Simulation summary

compound & space group & expt. & theory & result \\
\hline
BiTaTe4 & P-6m2 & - & rev-vdW-DF2 & lattice parameter along the a axis 3.760 angstrom; cell length c 14.70 angstrom; theoretical density 8.306 g/cc; mean NN distance 2.979 angstrom; minimum first-shell coordination distance d_min of Bi 3.136 angstrom; longest Bi–X distance (X = first-shell neighbor) 3.136 angstrom \\
cubic elemental antimony & Im-3m & Sb (R-3m): volume 30.14 Å³/atom (diffraction) & PET-OMat-S (machine-learned potential) & volume 27 Å³/atom \\